Simulation summary

According to DFT-PBE, rock salt ZrN has a unit-cell edge length a of 4.596 Å, a crystallographic density Dx of 7.197 g/cm^3 and a mean NN distance of 2.298 Å. When it is measured, a = 4.56 Å (NaCl type) and the density is 7.35 g/cm³ (cubic, theoretical density). According to DFT-PBEsol, Cd8S3Te5 [P3m1] (+1% uniaxial strain along [0001]) has a unit-cell edge length a of 4.401 Å, a c of 29.21 Å, a crystallographic density Dx of 5.536 g/cm^3, a mean NN distance of 2.654 Å, a shortest center-to-vertex distance in the Te coordination polyhedron of 2.770 Å and a longest Te bond length in the first coordination shell of 2.831 Å. According to PBE+D3(BJ), NaBH₈O₇ [No. 2] has a unit-cell edge length a of 6.614 Å, a unit-cell edge length b of 6.981 Å, a c of 7.239 Å, a crystallographic density Dx of 1.800 g/cm^3, a mean NN distance of 1.153 Å and a shortest center-to-vertex distance in the H coordination polyhedron of 0.978 Å. In the lab, it shows a = 6.837 Å (single crystal, single-crystal X-ray diffraction, on the paper's own axes) and a density of 1.7 g/cm³. According to DFT-PBEsol, TaNbMo₃ intermetallic [No. 8] (-2% [010] uniaxial strain) has a unit-cell edge length a of 10.12 Å, a unit-cell edge length b of 3.113 Å, a c of 7.136 Å, a crystallographic density Dx of 11.66 g/cm^3, a mean NN distance of 2.724 Å and a shortest center-to-vertex distance in the Ta coordination polyhedron of 2.743 Å. According to DFT-PBEsol, AgNbO₃ (silver niobium oxide) [No. 63] has a unit-cell edge length a of 7.738 Å, a unit-cell edge length b of 7.819 Å, a c of 7.839 Å, a crystallographic density Dx of 6.968 g/cm^3, a mean NN distance of 2.075 Å and a min. NN distance for Ag of 2.350 Å. In experiments on AgNbO3 (phase not stated), the density is 6.8 g/cm³ (theoretical (X-ray) density). At the r²SCAN+rVV10 level, Pb₂BiTaO₆ (lead bismuth tantalum oxide) [No. 25] shows a unit-cell edge length a of 3.923 Å, a unit-cell edge length b of 7.936 Å, a c of 5.312 Å, a crystallographic density Dx of 9.041 g/cm^3 and a mean NN distance of 2.084 Å. According to PBE+U, EuTl₁₆Al₁₂ intermetallic [No. 217] has a unit-cell edge length a of 11.44 Å. According to PBE+U, Sr₂Cr₃MnO₈ (strontium chromium manganese oxide) [No. 4] has a unit-cell edge length a of 5.407 Å, a unit-cell edge length b of 9.759 Å, a c of 7.615 Å and a β (conventional cell) of 95.00 degrees. At the DFT-PBEsol level, Si₂CN₄ [No. 41] ((001)-plane biaxial strain: +1.2%) shows a unit-cell edge length a of 5.574 Å, a unit-cell edge length b of 14.18 Å, a c of 4.843 Å, a crystallographic density Dx of 2.156 g/cm^3, a mean NN distance of 1.506 Å and a shortest center-to-vertex distance in the Si coordination polyhedron of 1.713 Å. When Si2CN4 (Aea2) is measured, a = 5.44, b = 13.58, c = 4.81 Å (powder, diffraction, on the paper's own axes). At the PBE+U level, GeFe4O7 [P3] shows a unit-cell edge length a of 7.935 Å and a c of 4.969 Å. According to PBE+U, Zn3TlCrO6 [R3m] has a unit-cell edge length a of 3.385 Å and a c of 42.52 Å. According to DFT-PBEsol, Sc3Ga2N5 [C2/m] (-0.75% biaxial strain in the (100) plane) has a unit-cell edge length a of 10.29 Å, a unit-cell edge length b of 3.086 Å, a c of 7.484 Å, a crystallographic density Dx of 5.477 g/cm^3, a mean NN distance of 2.146 Å and a shortest center-to-vertex distance in the Sc coordination polyhedron of 2.154 Å.